First-principles data

According to HSE06@PBE, BaFNSr(11-20) surface (No. 160) (3.8 Å thick layer) has a computed lowest direct bandgap of 1.317 eV.

At the DFT-PBEsol level, the (110) surface of R-Nb2O5 (C2/m) (3.7 Å film) shows a computed lowest direct bandgap of 2.767 eV. Measurements on bulk Nb2O5 (orthorhombic, Pbam) find a band gap of 3.5 eV.

At the HSE06@PBE level, AlGaO3 (No. 148) shows a computed lowest direct bandgap of 5.956 eV. Measurements on AlGaO3 (alloy, R-3c) find a band gap of 6.45 eV (film, XPS energy-loss onset).

According to hybrid DFT (HSE06), GeO4Sn(001) surface (No. 113) (18.3 Å thick layer) has a computed lowest direct bandgap of 1.760 eV.

At the HSEsol level, a two-dimensional structure of S5SeTh2 (No. 6) (1-layer-thick film) shows a computed lowest direct bandgap of 2.930 eV.

At the hybrid DFT (HSE06) level, the (010) surface of YScInN3 (Imm2) (7.0 Å film) shows a computed lowest direct bandgap of 2.523 eV.

At the hybrid DFT (HSE06) level, a two-dimensional structure of BiSbSe3 (No. 160) (3 monolayers) shows a computed lowest direct bandgap of 0.558 eV.

At the hybrid DFT (HSE06) level, the (110) surface of YbH2 (Pnma) (5.9 Å film) (remark: 4f levels left out) shows a computed lowest direct bandgap of 3.716 eV.

According to HSE06@PBE, O4RhTa(110) surface (No. 109) (7.1 Å thick layer) has a computed lowest direct bandgap of 2.103 eV.

At the DFT-PBE level, K2TiF6 (P-3m1) shows a computed lowest direct bandgap of 4.866 eV.

At the revTPSS level, the (11-20) surface of cadmoselite (CdSe) (6.4 Å thick layer) shows a computed lowest direct bandgap of 1.958 eV. In experiments on bulk CdSe (hexagonal, P63mc), the band gap is 1.74 eV.

According to DFT-PBEsol, the (10-10) surface of wurtzite CuCl (P63mc) (9.7 Å film) has a computed lowest direct bandgap of 1.237 eV. As measured, bulk CuCl (zincblende, F-43m) has a band gap of 3.4 eV.